Computed values

(111)-oriented Ba2CuGeSi2 surface (Fmmm, No. 69) by r2SCAN → surface energy 0.7 J/m^2
α-Mg2V2O7 (P21/c) by r2SCAN+rVV10 → volume 12 A^3/atom [experiment: volume = 11.74 Å³/atom (diffraction)]
PrMg5Hg2 (Immm, No. 71) by r2SCAN → ΔH_f -0.3 eV/atom
V4CN (C2/m) by r2SCAN, from the Fermi surface → directionally averaged Drude plasma energy 4.10 eV
SbCl4F (I-4) by HSE06 with spin-orbit coupling where it matters, over all directions → CBM effective mass 0.67 m_0
CdI2-type hafnium ditelluride by r2SCAN+D4 → depth of the highest occupied state below the vacuum level in an isolated layer 4.81 eV, vacuum potential step across an isolated monolayer 0.00 eV, calculated band gap increase from bulk to freestanding monolayer 0.00 eV, total magnetic moment per area of an isolated single layer 0 μB per nm², area-normalized exfoliation energy 15.0 meV Å⁻²
aragonite (calcium carbonate) by HSE06 → calculated E_gap 6.2 eV
(101)-oriented NaEr4Ge4 surface (Pnma, No. 62) by r2SCAN → WF 3.6 eV